alpha-Mg3Sb2 | PBE+D3(BJ) | calculated band gap E_g: 0.20 eV [experiment: band gap 0.8 eV]
cubic RhPtCuAl in #216, at 3 GPa | WC | DOS near E_F (about ±0.2 eV): 0.690 states/eV per atom | mean Fermi velocity ⟨v_F⟩: 3.996 10⁵ m/s
BeMn2S2Se in P3m1 | MACE-MPA-0 (machine-learned potential) (remark: not the ground state) | stiffness matrix element C44: 9.98 GPa | ν (Hill average): 0.341 | longitudinal acoustic velocity (polycrystalline average): 3.897 km/s | polycrystalline transverse sound velocity: 1.915 km/s | Debye characteristic temperature from elastic data: 236.2 K
NbMoAs2 in P-6m2, +1.2% shear strain between [1-100] and [11-20] | AM05 | DOS near E_F (about ±0.2 eV): 0.705 states/eV per atom | strain energy per atom: 0.516 meV atom⁻¹ | tangential stress: 0.833 GPa
trigonal ordered Ge0.125Si0.875C in #156, -2.25% uniaxial strain along [0001], other dimensions held | HSE06@PBE | calculated minimum direct energy gap: 4.329 eV
orthorhombic HfNbTi2O8 in #47 | DFT-r2SCAN | longest center-to-vertex distance in the Hf coordination polyhedron: 2.074 angstrom
Ga6AsN5 in P31m, +2.4% biaxial strain in the (0001) plane | GFN1-xTB (tight binding) | atomic volume: 14.9 Å^3/atom
β-Si3N4 in P63/m, started as P63/m | DFT-PBE (remark: doubtful) | formation energy: -1.10 eV atom⁻¹ [experiment: formation enthalpy -828 kJ/mol (powder, 298.15 K, fluorine combustion calorimetry)]
tetragonal NaCuMgTe2 in #115 | PBE+D3(BJ)+SOC (remark: doubtful: it includes the strain energy of another functional's geometry) | formation energy: -0.41 eV atom⁻¹
trigonal AlBN2 in #156, -3% biaxial strain in the (0001) plane, other dimensions held | HSE06@PBE | calculated minimum direct energy gap: 6.048 eV
HfTi2SiO8 in Pmmm | DFT-r2SCAN | CBM effective mass: 1.01 m_0
ZrSeTe, 2D form | DFT (LDA) | work function: 5.16 eV